In the lab, BAs (F-43m) shows a volume of 13.63 Å³/atom (diffraction). With r²SCAN+rVV10, we obtain for BAs (P63/mmc) a cell volume per atom of 18.4 Å3/atom.
Calculations on PNbS4 (Cm) with r²SCAN+D3(BJ) yield a ΔH_f of -0.63 eV per atom.
With WC, we obtain for HfZrO4 (Pc, No. 7) a theoretical band gap of 3.92 eV.
With PET-MAD-S 1.6 (machine-learned potential), we obtain for InGa4Al3Sb8 (R3m) (+1.2% biaxial strain in the (10-10) plane) a cell volume per atom of 30.4 Å3/atom.
Calculations on Y3Sc4N7 (R-3m, No. 166) (R-3m ordering, 14% unlike pairs) with r²SCAN yield a relative energy vs. R3m ordering of 1.419 meV/atom.
Experimentally, PbTe (Fm-3m) at ambient pressure has a volume of 33.61 Å³/atom (298 K, diffraction). Calculations on PbTe (Fm-3m, No. 225) (under 4 GPa pressure) with GGA-PBE yield a cell volume per atom of 32.3 Å3/atom.
In the lab, CuRhO2 (R-3m) at ambient pressure shows a = 3.082, c = 17.094 Å (powder X-ray diffraction at room temperature). With GGA-PBE, we obtain for CuRhO2 (R-3m, No. 166) (under 6 GPa pressure) an a of 2.865 Å, a calculated density of 7.692 g/cm3, a mean nearest-neighbor separation of 1.925 Å and a mean bond length between the Rh site and its 2 nearest neighbours of 1.903 Å.
Calculations on Pb4SnS3Se2 (I4mm) (+0.5% uniaxial strain along [100]) with GGA-PBEsol yield a cell volume per atom of 26.4 Å3/atom.
With GGA-PBE, we obtain for LaSb (Fm-3m, No. 225) (at the lattice parameters of ErSb) (remark: without LO-TO splitting) an ω_max(Γ) of 155 1/cm.
With MACE-MPA-0 (machine-learned potential), we obtain for TaGeC2 (P3m1, No. 156) (P3m1 ordering, 12% unlike pairs) a cell volume per atom of 13.1 Å3/atom.
In the lab, Al2O3 (R-3c) shows a formation enthalpy of -1675.7 kJ/mol (corundum, single crystal, 298.15 K, combustion calorimetry). Calculations on alpha-Al2O3 (R-3c) with GGA-PBEsol yield a ΔH_f of -3.15 eV per atom.
Measurements on BaSnGe3O9 (P-6c2) find a volume of 15.04 Å³/atom (diffraction). Calculations on BaSnGe3O9 (P-6c2, No. 188) with GGA-PBEsol yield a cell volume per atom of 15.3 Å3/atom.
Calculations on bcc Au with r²SCAN yield an average v_F of 14.58 10⁵ m/s, a C11 of 142.0 GPa, a C12 of 151.9 GPa and a C44 of 55.82 GPa.
With GGA-PBE, we obtain for MgTiCl3 (Cmcm) a cell volume per atom of 21.9 Å3/atom.
In experiments on TiO2 (anatase, I41/amd) at ambient pressure, the smallest direct gap is 3.5 eV. Calculations on TiO2 (Fd-3m, No. 227) (under 1.5 GPa pressure) with MS2 yield a theoretical direct band gap of 3.765 eV.
When Ni3Fe (Pm-3m) is measured, the ordered moment is 2.97 μB (Cu3Au type (L1_2), for Fe, 298 K, neutron diffraction and magnetization). With DFT-LDA, we obtain for L12 Ni3Fe (Pm-3m) an electronic DOS g(E_F) of 0.798 states/eV per atom, an average v_F of 2.978 10⁵ m/s, a spin polarization near the Fermi level of -61.64 % and a highest spin moment of any atom of 2.829 μ_B.